Computed values

Crystal	Space group	System	Method	Remark	Result	measured
TiSiO4	F-43m, #216	-	r²SCAN	-	ΔE_f -3.1 eV per atom	-
Mg3Y2As4	P-43m	-	MACE-MPA-0 (machine-learned potential)	-	polycrystalline longitudinal sound velocity 4.465 km s⁻¹; isotropic aggregate V_S 1.936 km s⁻¹; Θ_D (elastic) 210.7 K	-
MoCr2Si6	C222, #21	-0.5% biaxial strain in the (001) plane	GGA-PBE	doubtful: the gap is so narrow that the bands may be inverted	hole eff. mass (directional harmonic avg.) 0.740 m₀	-
ordered In0.5Al0.5P	P-4m2, #115	-0.8% biaxial strain in the (001) plane	GFN1-xTB (tight binding)	-	mean atomic volume 24 Å^3/atom	-
Li5AgTe3	P-62m, #189	-	HSE06@PBE	-	calculated band gap 0.8 eV	-
BaPtAl	P-6m2	-	GGA-PBEsol	doubtful	mean Fermi velocity ⟨v_F⟩ 3.763 10⁵ m/s	-
In3Na5O4	Pmm2, #25	-	MACE-MPA-0 (machine-learned potential)	-	mean atomic volume 18 Å^3/atom	-
alpha-CsCl	Pm-3m	-1% biaxial strain in the (111) plane	GGA-PBEsol	-	mean atomic volume 33 Å^3/atom	unstrained CsCl (Pm-3m): volume 35.04 Å³/atom (diffraction)